DFT results

Al$_{4}$GaP$_{5}$ (space group I$\bar{4}$, no. 82), (100)-oriented surface, 13.1 Å film by HSE06@PBE → computed band gap 1.49 eV
Ga3NAs2 (space group P3m1) by DFT-LDA → lattice constant a 3.711 Å, lattice constant c 9.185 Å, density 5.656 g/cm³, mean distance to the nearest neighbour 2.183 Å, shortest distance between two atoms 1.926 Å
AlBN$_{2}$, freestanding sheet by SevenNet-0 (machine-learned potential) (remark: doubtful: the cell and its end members may not have kept one structure) → energy of mixing from BN and AlN as such sheets 265.6 meV/atom
Lu (space group P6$_{3}$/mmc, no. 194), (11$\bar{2}$0)-oriented surface, 6.9 Å film by GGA-PBEsol → surface energy 1.24 J/m²
Sn$_{3}$SeTe$_{2}$ (space group P$\bar{3}$m1, no. 164) by r²SCAN → computed band gap 0.00 eV
AuO$_{2}$ (space group I4$_{1}$/amd, no. 141), (001)-oriented surface, 9.5 Å film by GGA-PBEsol → density of states within about 0.2 eV of the Fermi level 0.964 states/eV per atom
PbSn$_{3}$S$_{4}$ (space group Pm$\bar{3}$m, no. 221) by r²SCAN → bulk modulus 59 GPa
CdTeMoO$_{6}$ (space group P$\bar{4}$2$_{1}$m, no. 113) by DFT-LDA → computed smallest direct gap 3.114 eV; vs experiment: band gap = 3.59 eV (tetragonal)
Ge$_{7}$Si$_{5}$ (space group Cm, no. 8), phosphorus substitutional on silicon ($\mathrm{P_{Si}}$) (site 1 of 5), 10% P by GGA-PBE → lattice constant a 17.17 Å, lattice constant b 4.023 Å, lattice constant c 7.993 Å, mean distance from the doped site to its 4 nearest neighbours 2.414 Å, change in volume per atom -0.053 %
ordered Al₀.₅In₀.₂₅Ga₀.₂₅P₀.₇₅As₀.₂₅ (space group Cm, no. 8) by GGA-PBE → volume 22.8 Å³ per atom
Cu$_{3}$Ni$_{2}$ (space group C2/m, no. 12), (001)-oriented surface, 8.0 Å film by GGA-PBEsol (remark: doubtful: it includes the strain energy of another functional's geometry) → surface energy 2.64 J/m²
Ag (space group Fm$\bar{3}$m, no. 225), substitutional palladium ($\mathrm{Pd_{Ag}}$), 12.5% Pd by GGA-PBEsol (remark: doubtful) → density of states within about 0.4 eV of the Fermi level 0.267 states/eV per atom
NiCo$_{2}$FeB$_{2}$ (space group Cm, no. 8) by GGA-PBE → density of states within about 0.4 eV of the Fermi level 1.000 states/eV per atom, spin polarisation near the Fermi level -43.57 %, largest spin moment on one atom 1.931 μB
Ti$_{2}$SeS (space group P$\bar{6}$m2, no. 187) by vdW-DF-cx (remark: doubtful: it includes the strain energy of another functional's geometry) → formation energy -1.43 eV per atom
ZnLi$_{2}$Ge (space group F$\bar{4}$3m, no. 216), (110)-oriented surface, 8.6 Å film by GGA-PBEsol → work function 3.37 eV
PaC$_{2}$ (space group I4/mmm, no. 139), (001)-oriented surface, 15.2 Å film by r²SCAN → computed band gap 0.00 eV
SnGe9 (space group Cm), neutral Ge vacancy (site 8 of 9), 30-atom cell, Sn-rich by PET-OMat-S (machine-learned potential) → formation energy 2.35 eV
Cd$_{2}$SSe (space group P3m1, no. 156), neutral missing selenium atom ($\mathrm{v_{Se}}$) (site 2 of 2), 32-atom cell by PBE0@PBE → computed widest gap near the Fermi level 2.200 eV, computed gap between filled and empty levels 2.200 eV
SnS$_{2}$ (space group Pa$\bar{3}$, no. 205), (110)-oriented surface, 9.0 Å film by GGA-PBE (remark: doubtful: the cells may differ in a second way, such as a distortion that only some of them made, so their differences needn't come from the stated change) → computed band gap 0.00 eV; vs experiment: SnS2 (P-3m1): band gap = 2.22 eV (single crystal, n-type, grown by chlorine vapor transport)
ZnMn (space group Pm$\bar{3}$m, no. 221), (110)-oriented surface, 6.2 Å film by GGA-PBEsol → magnetic moment 1.67 μB per atom
TiZrS$_{2}$Se$_{2}$ (space group P$\bar{3}$m1, no. 164), neutral missing selenium atom ($\mathrm{v_{Se}}$), 24-atom cell, from the pure elements by PBE+D3(BJ) → formation energy 2.84 eV
AlGaP$_{2}$ (space group R3m, no. 160), (11$\bar{2}$0)-oriented surface, 7.8 Å film by WC (remark: doubtful: it includes the strain energy of another functional's geometry) → surface energy 0.96 J/m²
CdMgSe$_{2}$ (space group I$\bar{4}$2d, no. 122), (110)-oriented surface, 6.4 Å film by PBE0@PBE → ionization energy 6.86 eV
Si$_{3}$GeSn$_{2}$ (space group I$\bar{4}$m2, no. 119), (100)-oriented surface, 8.3 Å film, hydrogen-capped by PBE0@PBE → ionization energy 5.16 eV
Mn$_{3}$Ge (space group Pm$\bar{3}$m, no. 221), (111)-oriented surface, 6.2 Å film by GGA-PBE → density of states within about 0.2 eV of the Fermi level 1.291 states/eV per atom, spin polarisation near the Fermi level -14.83 %, largest spin moment on one atom 2.157 μB
cubic ZnSe by RPBE → volume 24.4 Å³ per atom; vs experiment: volume = 22.55 Å³/atom (diffraction)
MoWS$_{4}$ (space group Cm, no. 8), freestanding sheet, 1 layer by PET-OMAD-S+D3(BJ) (machine-learned potential) → cleavage energy 0.90 J/m²
In$_{5}$N$_{2}$As$_{3}$ (space group R3m, no. 160), (11$\bar{2}$0)-oriented surface, 7.9 Å film by GGA-PBEsol → surface energy 0.34 J/m²
GeSi2N4 (space group Pm), C substituting for N (site 4 of 8), 12.5% C by GGA-PBE → net spin moment of the cell 1 μB, largest spin moment on one atom 0.701 μB
MoGeSi (space group Cmcm), (001) surface, 7.0 Å film by optB88-vdW → work function 4.26 eV
In$_{4}$CuAg (space group I422, no. 97), (100)-oriented surface, 6.8 Å film by PET-MAD-S 1.6 (machine-learned potential) → surface energy 0.57 J/m²
β-Si$_{3}$N$_{4}$, neutral missing nitrogen atom ($\mathrm{v_{N}}$) (site 2 of 2), 28-atom cell by DFT-LDA → computed widest gap near the Fermi level 1.156 eV, computed gap between filled and empty levels 0.000 eV; vs experiment: undoped Si3N4 (cubic spinel, Fd-3m): band gap = 4.8 eV (powder, soft X-ray absorption and emission spectroscopy)